Calculated properties

compound; symmetry; case; method; remark; result; experiment
tetragonal CaMg6VO8; P4/mmm, no. 123; -; r2SCAN-L; -; highest spin moment of any atom 2.564 Bohr magnetons; -
cubic SrCaGe; F-43m, no. 216; Na substitutional on Ca, 1 out of 8; DFT (r2SCAN); -; highest spin moment of any atom 0.070 Bohr magnetons; -
rhombohedral LiLa2FeO6; R-3, no. 148; -; PBEsol+U; not the ground state; highest spin moment of any atom 2.647 Bohr magnetons; -
rhombohedral AgNi2AsO6; R3, no. 146; -; r2SCAN+rVV10; -; highest spin moment of any atom 1.618 Bohr magnetons; -
cubic ordered K0.5Rb0.5UO3; Fm-3m, no. 225; -; SCAN+rVV10; -; highest spin moment of any atom 1.072 Bohr magnetons; -
rhombohedral Na2PbMnCl6; R3, no. 146; -; DFT (r2SCAN); -; highest spin moment of any atom 4.569 Bohr magnetons; -
Ruddlesden-Popper Ba2ZrO4; -; C substitutional on O (next to 2 Zr), 1 out of 20; hybrid DFT (HSE06); doubtful: differences from other cells or methods may come from unequal k-meshes, smearings or other settings; highest spin moment of any atom 1.165 Bohr magnetons; -
orthorhombic Ti2VO6; Pnnm, no. 58; (100) surface, 4.7 Å thick layer; DFT (r2SCAN); -; highest spin moment of any atom 0.721 Bohr magnetons; -
AgCo2NiF8; -; slab cut parallel to the (010) plane, thickness t ≈ 10 Å (ordered-cell indices); DFT (r2SCAN); not the ground state; highest spin moment of any atom 2.934 Bohr magnetons; -
tetragonal Zr3GeO8; I-42m, no. 121; Mo substitutional on Ge, 1 out of 4; HISS; doubtful: differences from other cells or methods may come from unequal k-meshes, smearings or other settings; highest spin moment of any atom 1.218 Bohr magnetons; -
Cr2Se3; P-31c; Co substituting for Cr (site 2 of 3), 1 in 16; HISS; -; highest spin moment of any atom 3.234 Bohr magnetons; -
rhombohedral Zn2CrAl3O8; R-3m, no. 166; -; rSCAN; -; highest spin moment of any atom 2.869 Bohr magnetons; -
double perovskite Sr2AlTaO6; -; Zn substitutional on Al, 1 out of 4; hybrid DFT (HSE06); -; highest spin moment of any atom 0.152 Bohr magnetons; -
rhombohedral CoCu; R-3m, no. 166; (10-11) surface, 6.4 Å thick layer; hybrid DFT (HSE06); -; highest spin moment of any atom 2.026 Bohr magnetons; -
VSn4S5Se5; P3m1; neutral Sn vacancy (site 3 of 4), 45-atom cell; HSEsol; doubtful: the cells may differ in a second way, such as a distortion that only some of them made, so their differences needn't come from the stated change; highest spin moment of any atom 1.860 Bohr magnetons; -
Cs2MoOF5; -; (100) film, about 10 Å thick ({110} on the underlying cubic axes), with Br for the outermost F; DFT (r2SCAN); -; highest spin moment of any atom 0.533 Bohr magnetons; -
tetragonal GdPt2Si2; P4/nmm, no. 129; Co substitutional on Pt (5-fold site), Co doping level: 25%; hybrid DFT (HSE06); -; highest spin moment of any atom 7.124 Bohr magnetons; -
GdS2; P21/c; -; DFT (r2SCAN); -; highest spin moment of any atom 7.003 Bohr magnetons; -
tetragonal Ba2CuAuO4; P4/mmm, no. 123; neutral Cu-site vacancy, 32-atom supercell; DFT (r2SCAN); -; highest spin moment of any atom 0.255 Bohr magnetons; -
wolframite-type NiMoO4; -; -; TASK; not the ground state; highest spin moment of any atom 1.668 Bohr magnetons; NiMoO4 (C2/m): ordered moment 1.45 μB (for Ni, 1.5 K, neutron powder diffraction)
Mg2VO3; C2/m; neutral V-on-Mg antisite, 48-atom cell; DFT (r2SCAN); -; highest spin moment of any atom 2.480 Bohr magnetons; -
tetragonal Rb3Mn2Br7; I4/mmm, no. 139; (001) surface, 13.6 Å thick layer; hybrid DFT (HSE06); not the ground state; highest spin moment of any atom 4.659 Bohr magnetons; -
orthorhombic VBiO3; Pnma, no. 62; (100) surface, 11.2 Å thick layer; hybrid DFT (HSE06); -; highest spin moment of any atom 1.625 Bohr magnetons; -
CaCoO2; Cmmm; -; DFT (r2SCAN); -; "highest spin moment of any atom 2.594 Bohr magnetons; N(E) within ~0.4 eV of EF 0.641 states/eV per atom; spin polarization ratio near the Fermi energy -92.50 %"; -
orthorhombic Fr3MnO4; Imm2, no. 44; -; N12; -; highest spin moment of any atom 1.508 Bohr magnetons; -
monoclinic Na2MnGeO4; Pc, no. 7; -; DFT (r2SCAN); -; highest spin moment of any atom 4.177 Bohr magnetons; -
rhombohedral SrCrF6; R-3m, no. 166; -; DFT (r2SCAN); -; highest spin moment of any atom 2.028 Bohr magnetons; -
orthorhombic ordered InP0.75Sb0.25; Pmm2, no. 25; neutral Sb-site vacancy, 32-atom supercell; hybrid DFT (HSE06); doubtful: the result may have an error that comes from the set-up or the analysis; highest spin moment of any atom 0.073 Bohr magnetons; -
rhombohedral SrSnF6; R-3, no. 148; neutral F-site vacancy, 32-atom supercell; r2SCAN+rVV10; doubtful: differences from other cells or methods may come from unequal k-meshes, smearings or other settings; highest spin moment of any atom 0.155 Bohr magnetons; -
monoclinic MnFeS3; P2_1/m, no. 11; (010) surface, 6.5 Å thick layer; HSEsol; -; highest spin moment of any atom 3.275 Bohr magnetons; -
α-Cu2V2O7; -; -; r2SCAN+D3(BJ); not the ground state; highest spin moment of any atom 0.677 Bohr magnetons; ordered moment 0.84 μB (for Cu, 5 K, neutron powder diffraction)
orthorhombic NiSeO3; Pnma, no. 62; (100) surface, 11.7 Å thick layer; hybrid DFT (HSE06); not the ground state; highest spin moment of any atom 1.775 Bohr magnetons; -